First-principles data

| Crystal | measured | Theory | Lattice constant b [Å] | Lattice constant c [Å] |
|---|---|---|---|---|
| marcasite-type ruthenium diarsenide | a = 5.41, b = 6.17 Å (on the paper's own axes) | r²SCAN | 6.204 | 3.000 |